First-principles data

CdLaAu2Zn2 (P-3m1, no. 164) by SevenNet-l3i5 (machine-learned potential) -> enthalpy of formation -0.50 eV atom⁻¹
PbS (I4/mmm, no. 139) by r2SCAN+rVV10 -> enthalpy of formation -0.72 eV atom⁻¹; vs measured: PbS (cubic, Fm-3m): formation enthalpy = -0.509 eV/atom (298 K)
ReCo2Si (Fm-3m, no. 225) by DFT (LDA) (remark: doubtful) -> enthalpy of formation 0.02 eV atom⁻¹
In4GaAsSb4 (Imm2, no. 44) by N12 -> enthalpy of formation -0.07 eV atom⁻¹
LuSc3C3 (Cc, no. 9) by SevenNet-l3i5 (machine-learned potential) -> enthalpy of formation -0.49 eV atom⁻¹
Sn4CSi3 (Amm2, no. 38) by DFT-HSE06 (remark: doubtful: it includes the strain energy of another functional's geometry) -> enthalpy of formation 0.42 eV atom⁻¹
La4Tl3 (R-3) by DFT-HSE06 -> enthalpy of formation -0.47 eV atom⁻¹
NbIr2Cu3Al2 (P3m1, no. 156) by DFT-PBEsol -> enthalpy of formation -0.24 eV atom⁻¹
MgCd5S6 (C222, no. 21) by DFT-HSE06 (remark: doubtful: it includes the strain energy of another functional's geometry) -> enthalpy of formation -0.87 eV atom⁻¹
Cu3IrAl8 (Pm-3m) by r2SCAN+SOC -> enthalpy of formation -0.34 eV atom⁻¹
NbIrCo2 (Amm2, no. 38) by DFT-PBEsol -> enthalpy of formation -0.34 eV atom⁻¹
FeRhAu (P4/nmm, no. 129) by DFT-PBEsol -> enthalpy of formation 0.06 eV atom⁻¹
Zn2Pb2As3P (C2) by AM05 (remark: doubtful: it includes the strain energy of another functional's geometry) -> enthalpy of formation 0.01 eV atom⁻¹
LuZrSbO6 (P312, no. 149) by DFT-HSE06 (remark: doubtful: it includes the strain energy of another functional's geometry) -> enthalpy of formation -2.79 eV atom⁻¹
kesterite CdCu2GeSe4 by optB88-vdW (remark: doubtful: it includes the strain energy of another functional's geometry) -> enthalpy of formation -0.26 eV atom⁻¹
Co6VSi4 (P-6m2) by PET-OMat-S (machine-learned potential) -> enthalpy of formation -0.43 eV atom⁻¹
Be2Mg5ZnS8 (C2, no. 5) by DFT-PBEsol -> enthalpy of formation -1.23 eV atom⁻¹
La2HfN2S2 (I4/mmm, no. 139) by DFT-HSE06 (remark: doubtful: it includes the strain energy of another functional's geometry) -> enthalpy of formation -2.10 eV atom⁻¹
Cd3AsCl2Br (Pm, no. 6) by DFT-r2SCAN (remark: doubtful: it includes the strain energy of another functional's geometry) -> enthalpy of formation -0.85 eV atom⁻¹
TlAu2PO4 (I-42m, no. 121) by revTPSS (remark: doubtful: it includes the strain energy of another functional's geometry) -> enthalpy of formation -0.82 eV atom⁻¹
Mo3PtS4Te4 (R3m, no. 160) by DFT-PBEsol -> enthalpy of formation -0.52 eV atom⁻¹
Lu3Co2Zn (P4/mmm, no. 123) by DFT-HSE06 (remark: doubtful) -> enthalpy of formation -0.40 eV atom⁻¹
Ag6CdAl (P4/mmm, no. 123) by DFT-PBEsol -> enthalpy of formation -0.08 eV atom⁻¹
Pd6PbSb (Cm, no. 8) by DFT-r2SCAN -> enthalpy of formation -0.34 eV atom⁻¹
Hf2Ti2Cr3N7 (R3m, no. 160) by TM (remark: doubtful: it includes the strain energy of another functional's geometry) -> enthalpy of formation -1.30 eV atom⁻¹
MgSc2Ru (P4/mmm, no. 123) by MACE-MPA-0 (machine-learned potential) -> enthalpy of formation -0.39 eV atom⁻¹
Mg3CdTi4N8 (P1, no. 1) by PET-MAD-S 1.6 (machine-learned potential) -> enthalpy of formation -1.34 eV atom⁻¹
CrTa4VB6 (P2/m, no. 10) by DFT-r2SCAN -> enthalpy of formation -0.51 eV atom⁻¹
CaV2O6 (P-31m, no. 162) by DFT-PBEsol -> enthalpy of formation -2.60 eV atom⁻¹; vs measured: CaV2O6 (C2/m): formation enthalpy = -2329 kJ/mol (298 K, Kubaschewski's thermochemical tables)
Li2HgSiSe4 (Pmn2_1, no. 31) by PET-OMAD-S (machine-learned potential) -> enthalpy of formation -0.72 eV atom⁻¹
LiScSe2 (P3m1, no. 156) by DFT-HSE06 -> enthalpy of formation -1.79 eV atom⁻¹
In4NP2As (Pmm2) by mBEEF -> enthalpy of formation -0.14 eV atom⁻¹